First-principles data

compound & symmetry & theory & result & experiment \\
\hline
Magnéli phase V4O7 & - & HSE06 & cell volume per atom 10.1 A^3/atom & volume = 9.82 Å³/atom (diffraction) \\
monoclinic CaTb3Mn4O12(100) & No. 6 & r2SCAN & specific surface energy 1.35 J/m2 & - \\